Simulation summary

Crystal, Space group, Case, Method, Remark, Result, lab value
haydeeite (MgH6Cu3O6Cl2), -, "neutral copper-site vacancy, 36-atom cell", WC, "doubtful: the moment doesn't fit the electron count, so bands are partly filled on this k-mesh", net spin magnetisation per cell 0.893 μB; maximum site-projected spin moment 0.579 μB, -
ZnAgPd2, "Fm-3m, no. 225", "iron substituting for palladium, 1 in 16", GGA-PBEsol, -, electronic density of states near the Fermi level (within about 0.4 eV) 0.349 states/eV per atom; electron spin polarization in an energy window around EF -31.90 %; net spin magnetisation per cell 2.09 μB; maximum site-projected spin moment 2.800 μB, -
AgNiSrGe, "P4/nmm, no. 129", "(100) slab, 5.9 Å film", GGA-PBEsol, -, electronic density of states near the Fermi level (within about 0.2 eV) 0.371 states/eV per atom, -
RuMnScSi2, "I-4m2, no. 119", "neutral silicon-on-scandium antisite defect, 25-atom cell", HISS, -, electronic density of states near the Fermi level (within about 0.4 eV) 0.284 states/eV per atom; electron spin polarization in an energy window around EF 0.74 %; net spin magnetisation per cell 15.88 μB; maximum site-projected spin moment 3.730 μB, -
CoNi2Si6, C2/m, -, r²SCAN, -, shortest interatomic distance d_min 2.296 Å, -
NiMoTi2, "P4/mmm, no. 123", -, GGA-PBEsol, doubtful, Fermi-surface average of vF 2.849 10⁵ m/s, -
InNb4SiC2, "P-6m2, no. 187", "neutral niobium-on-indium antisite defect, 32-atom cell, from the pure elements", GGA-PBEsol, -, energy of formation 0.89 eV, -
Zn2NiPd3, "Cmmm, no. 65", -, GGA-PBEsol, -, longitudinal sound speed in the polycrystalline material 4.777 km s⁻¹; shear sound speed (polycrystalline) 2.087 km s⁻¹; Debye temperature from elastic constants 296.2 K, -
MnP-type iridium monosilicide, -, "(110) slab, 8.4 Å film", r²SCAN, -, avg. NN distance rNN 2.355 Å; height difference between the highest and lowest nuclei in the film 7.626 Å; shortest interatomic distance d_min 2.311 Å, -
wurtzite-derived Mg2PN3, -, "silver substituting for magnesium, 1 in 16", r2SCAN+rVV10, -, calculated maximum bandgap in the neighbourhood of the Fermi energy 3.192 eV; calculated energy of the lowest unoccupied state relative to the highest occupied state 0.225 eV, "undoped Mg2PN3 (Cmc21): optical gap = 5.0 eV (at an unstated temperature, by diffuse reflectance spectroscopy)"
IrScLiSb, "F-43m, no. 216", -, r2SCAN+D3(BJ)-ATM, -, enthalpy of formation -0.93 eV per atom, -
Au3V, "P63/mmc, no. 194", "(10-10) slab, 9.9 Å film", r²SCAN, not the ground state, magnetic moment 0.74 μB per atom, -